{"formula": "tetragonal Mg₂N₂Ni₃Pd₃", "sg": "No. 99", "xc": "r2SCAN", "computed band gap [eV]": 0.00}
{"formula": "trigonal B₂N₃Sb", "sg": "No. 156", "xc": "rev-vdW-DF2", "crystal density [g/cc]": 4.610, "average nearest-neighbor distance [Å]": 1.769, "a [Å]": 2.735, "lattice parameter c [Å]": 20.61, "avg. 1NN shell distance (Sb site) [Å]": 2.203}
{"formula": "tetragonal ordered AlP₀.₆As₀.₄", "sg": "No. 119", "case": "(110) biaxial strain, ε = -1.5%", "xc": "r2SCAN", "computed Eg (direct) [eV]": 1.795}
{"formula": "trigonal CGePb₂", "sg": "No. 156", "xc": "PBEsol+D3", "DOS within ~0.2 eV of EF [states/eV per atom]": 0.421}
{"formula": "tetragonal AsMo", "sg": "No. 109", "xc": "PBEsol", "bulk modulus B [GPa]": 205}
{"formula": "BaZrTe3", "sg": "P63/mmc", "xc": "LAK", "computed band gap [eV]": 0.00}
{"formula": "CdZn3Te4", "sg": "Cm", "xc": "HSE06@PBE", "computed Eg (direct) [eV]": 1.890}
{"formula": "tetragonal PtRuSi₂Ti", "sg": "No. 119", "xc": "PBE", "volume per atom [Å³/atom]": 15.3}
{"formula": "cubic Cl₆Cs₂Pt", "sg": "No. 225", "case": "+0.75% strain applied along the [001] axis", "xc": "PBE", "low-frequency dielectric constant": 6.1}
{"formula": "wurtzite CdTe", "sg": "P63mc", "xc": "BLYP", "volume per atom [Å³/atom]": 38.8, "lab value": "CdTe (F-43m): volume 34.01 Å³/atom (diffraction)"}
{"formula": "cinnabar-type HgO", "case": "-0.75% strain applied along the [11̄00] axis", "xc": "PBEsol+D3(BJ)-ATM", "volume per atom [Å³/atom]": 15.6, "lab value": "unstrained HgO (Imm2): volume 16.13 Å³/atom (diffraction)"}
{"formula": "dolomite-type B₂O₆SnSr", "case": "(0001) biaxial strain, ε∥ = +3%, ε⊥ = 0", "xc": "PBE", "computed Eg (direct) [eV]": 3.601}
{"formula": "tetragonal HfS₈W", "sg": "No. 89", "xc": "PBE", "volume per atom [Å³/atom]": 19.3}
{"formula": "monoclinic AsGa₃InN₂P", "sg": "No. 8", "xc": "PBE", "E_f [eV atom⁻¹]": -0.14}
{"formula": "orthorhombic F₄Ge₃P₄Zn₃", "sg": "No. 44", "case": "P = 6 GPa", "xc": "PBE", "computed band gap [eV]": 0.00}
{"formula": "cubic CaFe₄Hf", "sg": "No. 216", "xc": "rev-vdW-DF2", "magnetic moment [μ_B/atom]": 0.89}
{"formula": "rhombohedral ordered InGa₀.₅Al₀.₅O₃", "sg": "No. 146", "xc": "PBEsol", "hole effective mass (harmonic mean over directions) [m0]": 1.679, "polycrystalline shear modulus in the Voigt-Reuss-Hill approximation [GPa]": 86.71, "Hill-averaged Young's modulus [GPa]": 223.9, "second-order elastic constant C11 [GPa]": 348.1, "second-order elastic constant C12 [GPa]": 157.2}
{"formula": "HfZrO4", "sg": "P-4m2", "xc": "PBEsol", "E_f [eV atom⁻¹]": -3.53}
{"formula": "cubic InLaLi₂", "sg": "No. 225", "xc": "PBE", "bulk modulus B [GPa]": 39}
{"formula": "CrGeTe₃", "case": "sheet", "xc": "MS2", "magnetic moment [μ_B/atom]": 0.60}
{"formula": "O₂W", "case": "sheet", "xc": "LDA", "IP [eV]": 6.54}
{"formula": "cubic AlBiO₆Sn₂", "sg": "No. 225", "case": "P = 6 GPa", "xc": "PBEsol", "DOS within ~0.2 eV of EF [states/eV per atom]": 0.025}
{"formula": "orthorhombic CoNiPtRu", "sg": "No. 47", "xc": "SevenNet-0 (machine-learned potential)", "volume per atom [Å³/atom]": 12.8}
{"formula": "monoclinic Al₂Ga₂O₈Sn", "sg": "No. 12", "case": "(001) biaxial strain, ε = +1%", "xc": "PBEsol", "computed Eg (direct) [eV]": 2.688}
{"formula": "MnFePtPd", "sg": "Pmmm", "xc": "r²SCAN+rVV10", "remark": "doubtful: it includes the strain energy of another functional's geometry", "E_f [eV atom⁻¹]": -0.37}
{"formula": "rhombohedral C₂HfN₃Nb₄", "sg": "No. 160", "case": "P = 4 GPa", "xc": "PBEsol", "volume per atom [Å³/atom]": 10.8}
{"formula": "Pb3ZrTi2O9", "sg": "Pm", "xc": "r2SCAN", "remark": "doubtful", "hole effective mass (harmonic mean over directions) [m0]": 0.541}
{"formula": "Be2TaVC2", "sg": "P-6m2", "xc": "LDA", "DOS within ~0.2 eV of EF [states/eV per atom]": 0.462}
{"formula": "orthorhombic Cr₂O₄Si", "sg": "No. 70", "case": "+3% strain applied along the [001] axis", "xc": "PBE+U", "magnetic moment [μ_B/atom]": 0.00}
{"formula": "trigonal As₂In₆P₃Sb", "sg": "No. 157", "case": "(0001) biaxial strain, ε = +2%", "xc": "PBE", "computed band gap [eV]": 0.00}
{"formula": "rock salt ClNa", "sg": "No. 225", "xc": "r2SCAN", "Tm [K]": 1040, "lab value": "melting point 800 °C (approximate, rounded value)"}
{"formula": "hexagonal AlCLi", "sg": "No. 194", "xc": "PBE", "computed Eg (direct) [eV]": 1.836}